At the HSE06+D3 level, chalcopyrite magnesium silicon diphosphide shows a ΔHf of -0.49 eV per atom.
In the lab, In4Te3 (Pnnm) shows a formation enthalpy of -235.5 kJ/mol (powder, 298.15 K, bomb calorimetry of the reaction with Te to InTe). According to DFT (PBE), tetraindium tritelluride (Pnnm) has a ΔHf of -0.28 eV per atom.
Experimentally, YbFeO3 (Pnma) has a saturation moment per atom of 0.009 μB (orthoferrite, in a saturating field, weak ferromagnetic moment of canted antiferromagnet). At the DFT (PBEsol) level, orthoferrite YbFeO3 (Pnma) shows a magnetization M of 0.69 μB/atom.
Measurements on CoF2 (P42/mnm) find a = 4.695, c = 3.179 Å (rutile). At the revPBE level, rutile cobalt difluoride shows an a of 4.809 angstrom and a length of lattice vector c of 3.240 angstrom.
According to rev-vdW-DF2, olivine-type Mg2GeSe4 has a ΔHf of -0.85 eV per atom.
At the PBE0 level, Ca3Cr2Si3O12 (Ia-3d) shows a calculated E_gap of 6.19 eV.
Measurements on CdS (P63mc) find a formation enthalpy of -144.3 kJ/mol (wurtzite, 298 K). According to revTPSS, greenockite (cadmium(II) sulfide) has a ΔHf of -0.58 eV per atom.
Measurements on PtSi (Pnma) find a volume of 14.79 Å³/atom (diffraction). According to HSE06+D3, orthorhombic platinum monosilicide has a V/N of 14.3 Å³/atom.
According to BLYP, BaLa2In2S7 (Pbam) has a ΔHf of -1.58 eV per atom.
Measurements on Co2MnSn (Fm-3m) find an ordered moment of 0.75 μB (L2_1, for Co) and an ordered moment of 3.6 μB (L2_1, for Mn). According to OFR2, Co2MnSn (Fm-3m) has a spin magnetic moment of Co of 1.02 Bohr magnetons and a spin magnetic moment of Mn of 3.17 Bohr magnetons.
According to revPBE+D3, ThMn12-type titanium dodecaberyllide has a C33 of 354 GPa, a C44 of 158 GPa and a C66 of 144 GPa.
At the DFT (PBE) level, sodium nitrite (Imm2) (remark: the highest of several in any direction) shows a LO(Γ) frequency of 1324 1/cm.
Measurements on CuAl2O4 (Fd-3m) find a volume of 9.33 Å³/atom (diffraction). At the rVV10 level, copper(II) aluminate spinel shows a V/N of 9.8 Å³/atom.
Experiment gives SnCl2 (Pnma) a band gap of 3.9 eV (300 K, diffuse reflectance). At the HSEsol level, cotunnite-type tin(II) chloride shows a calculated min. direct gap of 4.01 eV.
In the lab, CaWO4 (I41/a) shows a C33 of 128 GPa (single crystal, 293 K), a C44 of 33.7 GPa (scheelite, single crystal, 298 K) and a C66 of 38.7 GPa (tetragonal, single crystal, 298 K). According to rVV10, calcium tungsten oxide (I41/a) has a C33 of 132 GPa, a C44 of 33.3 GPa and a C66 of 40.8 GPa.
When Mo2BC (Cmcm) is measured, the Young's modulus is 460 GPa (orthorhombic). At the r2SCANh level, Mo2BC (Cmcm) shows an isotropic shear modulus of 207 GPa, an effective isotropic Young modulus Y of 517 GPa, an isotropic transverse contraction ratio of 0.252, a C11 of 587 GPa, a C12 of 220 GPa and a C13 of 223 GPa.
At the B3LYP level, blue vitriol (CuSO4·5H2O) (on the r2SCAN+rVV10 structure) shows a calculated E_gap of 4.41 eV.
As measured, Tl2O3 (Ia-3) has a band gap of 1.4 eV (degenerate n-type). According to HSE06, corrected for spin-orbit coupling, avicennite (thallium sesquioxide) has a calculated E_gap of 0.29 eV.
In the lab, YNi2B2C (I4/mmm) shows a C11 of 279.4 GPa (77 K, ultrasonic phase method), a C12 of 143.9 GPa (77 K, ultrasonic phase method) and a C13 of 125 GPa (single crystal, 300 K, resonant ultrasound spectroscopy). At the revPBE level, YNi2B2C (I4/mmm) shows an isotropic shear modulus of 72.6 GPa, an effective isotropic Young modulus Y of 191 GPa, an isotropic transverse contraction ratio of 0.318, a C11 of 268 GPa, a C12 of 129 GPa and a C13 of 130 GPa.
Experiment gives Tl4PbTe3 (I4/mcm) a band gap of 0.19 eV (tetragonal, single crystal, ellipsometry / UV-vis diffuse reflectance). At the evGW0 level, Tl4PbTe3 (I4/mcm) (on the r2SCAN+rVV10 structure) shows a calculated min. direct gap of 0.59 eV.
At the HSE06+D3 level, low-temperature germanium(IV) sulfide (Fdd2) shows a calculated min. direct gap of 3.63 eV.
Measurements on I (Cmce) find a refractive index of 3.34 (at 1800 nm). According to r2SCAN+rVV10 with independent particles and HSE06's gap, orthorhombic elemental iodine (Cmce) (on the r2SCAN+rVV10 structure) (remark: at long wavelengths) has a real part of the refractive index of 3.14 and a birefringence Δn of 2.17.
As measured, Pt5Se4 (P21/c) has a = 6.577, b = 4.61, c = 11.122 Å (X-ray diffraction, on the paper's own axes). At the MS2 level, luberoite (Pt5Se4) shows an a of 6.542 angstrom, a unit-cell parameter b of 4.634 angstrom, a length of lattice vector c of 11.098 angstrom and a unit-cell angle β of 101.31 °.
At the PET-MAD (a learned potential that was trained on r2SCAN), at its own relaxed structure and not DFT's level, Hf3Si2 (P4/mbm) shows a V/N of 17.9 Å³/atom.